Q: What does r²SCAN+U give for FeSb2O4 (space group #135)?
A: The formation energy per atom is -1.51 eV/atom.

Q: What does DFT (r2SCAN) give for the Y2O2Se (01-11) surface (space group #164)?
A: The γ_surf is 0.70 J/m2.

Q: What does optB86b-vdW give for Sn3Bi2Se6 (space group #166)?
A: The atomic volume is 28.0 Å³/atom.

Q: What does DFT (r2SCAN) give for ε-TiH2 (space group #139)?
A: The formation energy per atom is -0.54 eV/atom.
Experiment gives TiH2 (I4/mmm) a formation enthalpy of -144 kJ/mol, or -0.499 eV per atom (the most negative of five values that differ by 15%).

Q: What does DFT (r2SCAN) give for the RhNi2Sc6 (310) surface (space group #71) (non-spin-polarized)?
A: The γ_surf is 1.55 J/m2.

Q: What does the relaxation of a second structure type (r²SCAN) give for half-Heusler RhThSb?
A: The calculated KS band gap (PbFCl prototype structure) is 0.00 eV.

Task: estimate the r²SCAN+U result for Mo2Ca3O7 (space group #9).
Answer: bulk modulus 155 GPa

Q: What does DFT (r2SCAN) give for the (110) surface of FeCo2 (space group P4/mmm)?
A: The γ_surf is 2.55 J/m2.